DFT results

Al2SbAs in P3m1 by PET-OMat-S (machine-learned potential) → single-crystal elastic constant C44 27.20 GPa, Poisson's ratio ν_H in the Hill approximation 0.263, Vickers hardness (empirical model) 4.834 GPa, longitudinal acoustic velocity (polycrystalline average) 5.060 km s⁻¹, transverse elastic wave velocity in the polycrystal 2.871 km s⁻¹, θ_D from the mean sound velocity 317.6 K
4H-silver in No. 194 by GFN1-xTB (tight binding) → single-crystal elastic constant C44 23.34 GPa, Poisson's ratio ν_H in the Hill approximation 0.395, longitudinal acoustic velocity (polycrystalline average) 3.933 km s⁻¹, transverse elastic wave velocity in the polycrystal 1.638 km s⁻¹, θ_D from the mean sound velocity 207.0 K; vs measured: Ag (Fm-3m): Poisson's ratio 0.38 (bulk), longitudinal speed of sound 3.607 km/s (0.99 fine), transverse speed of sound 1.61 km/s (isotropic); Ag (fcc, Fm-3m): Debye temperature 215 K (298 K)
In4P2AsSb in R3m by MACE-MPA-0 (machine-learned potential) → single-crystal elastic constant C44 17.56 GPa, Poisson's ratio ν_H in the Hill approximation 0.330, Vickers hardness (empirical model) 3.098 GPa, longitudinal acoustic velocity (polycrystalline average) 4.002 km s⁻¹, transverse elastic wave velocity in the polycrystal 2.018 km s⁻¹, θ_D from the mean sound velocity 217.8 K
rhombohedral HfSiC2 in No. 160 by PET-OMat-S (machine-learned potential) → single-crystal elastic constant C44 21.72 GPa, Poisson's ratio ν_H in the Hill approximation 0.347, longitudinal acoustic velocity (polycrystalline average) 5.685 km s⁻¹, transverse elastic wave velocity in the polycrystal 2.751 km s⁻¹, θ_D from the mean sound velocity 388.0 K
WMoN2 in P3m1 by PET-OMat-S (machine-learned potential) → single-crystal elastic constant C44 42.22 GPa, Poisson's ratio ν_H in the Hill approximation 0.393, longitudinal acoustic velocity (polycrystalline average) 5.832 km s⁻¹, transverse elastic wave velocity in the polycrystal 2.449 km s⁻¹, θ_D from the mean sound velocity 361.6 K
Ta3NbN4 in P3m1 by MACE-MPA-0 (machine-learned potential) → single-crystal elastic constant C44 40.13 GPa, Poisson's ratio ν_H in the Hill approximation 0.425, longitudinal acoustic velocity (polycrystalline average) 4.928 km s⁻¹, transverse elastic wave velocity in the polycrystal 1.782 km s⁻¹, θ_D from the mean sound velocity 258.3 K
tetragonal RhCuAl4 in No. 123 by MACE-MPA-0 (machine-learned potential) → single-crystal elastic constant C44 48.81 GPa, Poisson's ratio ν_H in the Hill approximation 0.292, longitudinal acoustic velocity (polycrystalline average) 6.306 km s⁻¹, transverse elastic wave velocity in the polycrystal 3.416 km s⁻¹, θ_D from the mean sound velocity 444.7 K
rhombohedral In2Ga3Sb5 in No. 160 by MACE-MPA-0 (machine-learned potential) → single-crystal elastic constant C44 18.45 GPa, Poisson's ratio ν_H in the Hill approximation 0.295, Vickers hardness (empirical model) 3.238 GPa, longitudinal acoustic velocity (polycrystalline average) 3.703 km s⁻¹, transverse elastic wave velocity in the polycrystal 1.996 km s⁻¹, θ_D from the mean sound velocity 208.2 K
Li2SbNbO6 in P4/m by SevenNet-l3i5 (machine-learned potential) → single-crystal elastic constant C44 66.17 GPa, Poisson's ratio ν_H in the Hill approximation 0.234, longitudinal acoustic velocity (polycrystalline average) 7.473 km s⁻¹, transverse elastic wave velocity in the polycrystal 4.404 km s⁻¹, θ_D from the mean sound velocity 641.1 K
trigonal CdHg3S2Se2 in No. 156 by Stillinger-Weber (force field) → single-crystal elastic constant C44 21.75 GPa
rhombohedral HgCdSeTe in No. 160 by RPBE (remark: doubtful) → single-crystal elastic constant C44 10.18 GPa, Poisson's ratio ν_H in the Hill approximation 0.354, longitudinal acoustic velocity (polycrystalline average) 2.903 km s⁻¹, transverse elastic wave velocity in the polycrystal 1.380 km s⁻¹, θ_D from the mean sound velocity 141.3 K
rhombohedral Zr2VWMn4 in No. 166 by PET-OMat-S (machine-learned potential) → single-crystal elastic constant C44 93.98 GPa, Poisson's ratio ν_H in the Hill approximation 0.332, longitudinal acoustic velocity (polycrystalline average) 5.303 km s⁻¹, transverse elastic wave velocity in the polycrystal 2.662 km s⁻¹, θ_D from the mean sound velocity 366.3 K
rhombohedral Sc3YGaN5 in No. 160 by PET-MAD-S 1.6 (machine-learned potential) → single-crystal elastic constant C44 110.8 GPa
Au in Fm-3m by DFT (r2SCAN) → single-crystal elastic constant C44 26.63 GPa, Poisson's ratio ν_H in the Hill approximation 0.442, longitudinal acoustic velocity (polycrystalline average) 3.109 km s⁻¹, transverse elastic wave velocity in the polycrystal 1.005 km s⁻¹, θ_D from the mean sound velocity 131.0 K; vs measured: C44 42 GPa (cubic, single crystal, 296.5 K), Poisson's ratio 0.42 (fcc), longitudinal speed of sound 3.24 km/s (polycrystal, 295 K), transverse speed of sound 1190 m/s (fcc), Debye temperature 170 K (3-layer polytype, calorimetric, Debye curve fitted where Cm = half of 3R)
rhombohedral RuCoSi4 in No. 166 by PET-OMat-S (machine-learned potential) → single-crystal elastic constant C44 67.80 GPa, Poisson's ratio ν_H in the Hill approximation 0.371, longitudinal acoustic velocity (polycrystalline average) 6.377 km s⁻¹, transverse elastic wave velocity in the polycrystal 2.884 km s⁻¹, θ_D from the mean sound velocity 401.3 K
WV6N7 in R-3 by PET-OMat-S (machine-learned potential) → single-crystal elastic constant C44 111.7 GPa, Poisson's ratio ν_H in the Hill approximation 0.337, longitudinal acoustic velocity (polycrystalline average) 7.330 km s⁻¹, transverse elastic wave velocity in the polycrystal 3.638 km s⁻¹, θ_D from the mean sound velocity 584.0 K